Computed values

Calculations on CdZn2Te3 (Cc, #9) with PET-OMat-S (machine-learned potential) yield a formation energy of -0.47 eV atom⁻¹.
With RPA@r2SCAN, we obtain for V5Pt (Cmmm, #65) a formation energy of -0.32 eV atom⁻¹.
Calculations on Ag4CuIn (P3m1, #156) with r²SCAN yield a product of resistivity and electron mean free path along the c direction of 11.89 10⁻¹⁶ Ω m².
Calculations on hexagonal BN with rVV10 yield a mean atomic volume of 9.1 Å3/atom. As measured, it has a volume of 9.04 Å³/atom (diffraction).
With LDA, we obtain for VTe2 (P-6m2, #187) (-1% biaxial strain in the (0001) plane) a magnetization M of 0.29 μB/atom.
Calculations on Mg6AgSn (P4/mmm, #123) with TPSS (remark: doubtful) yield an electronic DOS in a window of about ±0.2 eV centered on the Fermi energy of 0.353 states/eV per atom.
Calculations on Ga5P2AsSb2 (I-4m2, #119) with PBEsol yield a formation energy of -0.22 eV atom⁻¹.
Calculations on NaGeP (P3m1, #156) with QSGW yield a calculated direct band gap of 2.726 eV.